| compound | space group | theory | remark | highest Γ-point phonon frequency [cm^-1] | expt. |
|---|---|---|---|---|---|
| Nb3Br8 | R-3m | PBE | without LO-TO splitting | 295 | highest zone-centre phonon 310 cm⁻¹ (300 K, polarized Raman scattering) |
| rock-salt MnO | Fm-3m | AM05 | without LO-TO splitting | 278 | highest zone-centre phonon 293.6 cm⁻¹ (rhombohedrally distorted rock salt, type-II antiferromagnetic, single crystal, 4.3 K, inelastic neutron scattering) |
| manganese bismuth telluride | R-3m, no. 166 | BLYP | it relaxed far from the starting structure; without LO-TO splitting | 136 | - |
| sulvanite Cu3VS4 | P-43m, no. 215 | r²SCAN+D4 | without LO-TO splitting | 452 | - |
| Ag2MoO4 | Fd-3m | vdW-DF2 | without LO-TO splitting | 799 | highest zone-centre phonon 872 cm⁻¹ (powder, 295 K, micro-Raman) |
| zinc selenide | - | PBE+D3 | without LO-TO splitting | 208 | highest zone-centre phonon 205 cm⁻¹ (zinc blende, powder, 300 K, Raman scattering) |
| CsCl-type thallium chloride | - | r²SCAN-L | without LO-TO splitting | 49 | zone-centre TO phonon 63.71 cm⁻¹ |
| β-manganese sulfide | - | PBE+U | without LO-TO splitting | 268 | MnS (rock salt, Fm-3m): highest zone-centre phonon 185 cm⁻¹ (infrared reflectance) |
| SrFe2As2 | I4/mmm | vdW-DF2 | without LO-TO splitting | 233 | highest zone-centre phonon 264 cm⁻¹ (tetragonal ThCr2Si2 type, 300 K, polarized Raman scattering) |
| chalcopyrite CuGaS2 | I-42d | HSE06+D3 | without LO-TO splitting | 385 | highest zone-centre phonon 372 cm⁻¹ (chalcopyrite, Raman spectroscopy) |
| AgAuTe4 | P2/c, no. 13 | rVV10 | without LO-TO splitting | 155 | highest zone-centre phonon 158 cm⁻¹ (300 K, polarized Raman) |
| Sc3CrO6 | R-3, no. 148 | PBEsol | without LO-TO splitting | 679 | - |
| gallium antimonide | - | BLYP | without LO-TO splitting | 193 | highest zone-centre phonon 226 cm⁻¹ (by Raman scattering, on a bulk sample) |
| cubic perovskite barium zirconate | - | LDA | without LO-TO splitting | 526 | highest zone-centre phonon 516 cm⁻¹ (cubic perovskite, single crystal, infrared reflectivity with Kramers-Kronig analysis) |
| gallium arsenide | - | optB86b-vdW | without LO-TO splitting | 257 | highest zone-centre phonon 268.2 cm⁻¹ (far-infrared ellipsometry) |
| 2H-tungsten diselenide | - | r²SCAN-L | without LO-TO splitting | 300 | highest zone-centre phonon 310 cm⁻¹ (resonant Raman scattering) |